Computed values

Crystal  Symmetry  Case  Method  Remark  Result  observed
GeSi3  P3m1, No. 156  (0001) biaxial strain, ε = +3%  GFN1-xTB (tight binding)  without LO-TO splitting  highest Γ-point phonon frequency 392 1/cm  Si0.75Ge0.25 (diamond-type random alloy, Fd-3m): highest zone-centre phonon = 502 cm⁻¹ (film, 300 K, Raman scattering)
NaLaPI  P4/mmm, No. 123  -  DFT-PBE  doubtful  reciprocal of the direction-averaged inverse hole effective mass 0.225 m₀  -
titanium nitride (TiN)  -  (110) biaxial strain, ε = +2%  DFT-PBEsol  -  crystal density 5.356 g/cc; average nearest-neighbour interatomic distance 2.114 Å; minimum first-shell distance around N 2.114 Å; longest N bond length in the first coordination shell 2.147 Å; strain perpendicular to the (110) plane -1.189 %  unstrained TiN (cubic, Fm-3m): density = 5.44 g/cm³ (theoretical (X-ray) density)
BaAlGeH  P3m1, No. 156  -  RPBE  -  formation energy per atom -0.47 eV atom⁻¹  -
Zn2PCl  P3m1  -3.6% biaxial strain in the (0001) plane  DFT (LDA)  -  E_strained − E_unstrained 29.95 meV atom⁻¹; mean in-plane stress σ∥ (positive = tensile) -6.548 GPa  -
SbNbBi2I2  P-6m2, No. 187  -  DFT-PBE  doubtful: it includes the strain energy of another functional's geometry  formation energy per atom 0.22 eV atom⁻¹  -
Ga4TeSe2S  P3m1  -3.6% biaxial strain in the (0001) plane, other dimensions held  PBE+D3(BJ)  without LO-TO splitting  highest Γ-point phonon frequency 334 1/cm  -
ZrTaNb4N6  P3m1  -  DFT-PBE  -  formation energy per atom -1.11 eV atom⁻¹  -